First-principles data

Compound & Space group & Case & Method & Volume [Å³/atom] & experimental value \\
\hline
orthorhombic BaO3 & Aea2, #41 & - & r²SCAN+rVV10 & 16.4 & - \\
orthorhombic MgPtP & Pnma, #62 & spin polarization neglected & r²SCAN+rVV10 & 15.7 & - \\
Cd2ScSbO6 & P21/c & - & r2SCAN & 11.9 & - \\
ScNi5 & F-43m & - & r2SCAN & 12.2 & ScNi5 (P6/mmm): volume = 12.34 Å³/atom (diffraction) \\
rhombohedral GeAs3S6 & R3, #146 & - & rev-vdW-DF2 & 24.0 & - \\
orthorhombic SrCuO2 & - & - & r²SCAN+U & 14.3 & - \\
orthorhombic Mg6Rh5 & Immm, #71 & - & r2SCAN & 16.0 & - \\
monoclinic Sc5HfN5 & C2/m, #12 & - & r2SCAN & 12.5 & - \\
rhombohedral Hf3N & R-3c, #167 & - & r2SCAN & 17.3 & - \\
Sc2Hf3N4 & C2/m & - & r2SCAN & 12.8 & - \\
cubic ZrCo4Al & F-43m, #216 & spin polarization neglected & r2SCAN & 12.4 & - \\
hexagonal perovskite Ba5Ta4O15 & - & - & r²SCAN+rVV10 & 14.2 & volume = 14.29 Å³/atom (298 K, diffraction) \\